Simulation summary

Task: estimate the HSE06 result for BaMgSbF in P4/nmm.
Answer: theoretical electronic band gap 1.75 eV

Q: What does r²SCAN give for Cs4CuGe2O7 in P-1?
A: The theoretical electronic band gap is 1.71 eV.

Q: What does HSE06 give for scandium(III) telluride (Sc2Te3) in P-31c?
A: The theoretical electronic band gap is 0.88 eV.

Task: estimate the r²SCAN result for FrY2CuS4 in Cmcm.
Answer: theoretical electronic band gap 1.22 eV

Q: What does HSE06 give for Rb4RhO4 in I4/m?
A: The theoretical electronic band gap is 2.52 eV.

Q: What does r²SCAN give for Mg3IrAl3Ge2 in P-62m?
A: The theoretical electronic band gap is 0.00 eV.

Q: What does HSE06 give for Sc2CrF8 in C2/m?
A: The theoretical electronic band gap is 3.76 eV.

Task: estimate the HSE06 result for Ag2Al2SnS6 in C2/m.
Answer: theoretical electronic band gap 2.43 eV

Q: What does GW (G0W0@r2SCAN) give for Ba3In2O5F2 in I4/mmm?
A: The theoretical electronic band gap is 3.85 eV.

Q: What does HSE06 give for YBr2Cl in C2/m?
A: The theoretical electronic band gap is 5.00 eV.

Q: What does HSE06 give for NaGdO2 in I41/amd?
A: The theoretical electronic band gap is 5.41 eV.

Q: What does HSE06 give for C18H20N2NiO4 in P-1?
A: The theoretical electronic band gap is 3.18 eV.

Q: What does r2SCAN+rVV10 give for BaCaHgP2 in Cmc21?
A: The theoretical electronic band gap is 0.82 eV.

Q: What does HSE06 give for molybdenum sulfide selenide (MoSeS) in P-3m1?
A: The theoretical electronic band gap is 1.26 eV.
Measurements on MoSeS (P3m1) find a band gap of 1.96 eV (film, 1 layer, 13 K, scanning tunnelling spectroscopy).

Q: What does HSE06 give for BaAgZrF7 in Pnma?
A: The theoretical electronic band gap is 5.60 eV.

Q: What does HSE06 give for CrB6H16 in P-1?
A: The theoretical electronic band gap is 3.30 eV.

Task: estimate the HSE06 result for Ba4Nd4Zn3PtO15 in P63mc (remark: 4f levels left out).
Answer: theoretical electronic band gap 4.26 eV

Task: estimate the HSE06 result for Nb5Se8 in C2/m.
Answer: theoretical electronic band gap 0.00 eV

Q: What does r²SCAN give for V2IrN in R-3m?
A: The theoretical electronic band gap is 0.00 eV.

Task: estimate the HSE06 result for zinc cyanamide (ZnCN2) in R-3m.
Answer: theoretical electronic band gap 3.43 eV
Experimentally, ZnCN2 (I-42d) has a band gap of 4.32 eV (indirect gap).

Task: estimate the HSE06 result for FrRuCl6 in R-3m.
Answer: theoretical electronic band gap 1.50 eV

Task: estimate the HSE06 result for cubic gadolinium pyrogermanate.
Answer: theoretical electronic band gap 4.70 eV

Task: estimate the r²SCAN result for LaGaAl3 in I4mm.
Answer: theoretical electronic band gap 0.00 eV

Task: estimate the r²SCAN result for CaNiGa3 in I4mm.
Answer: theoretical electronic band gap 0.00 eV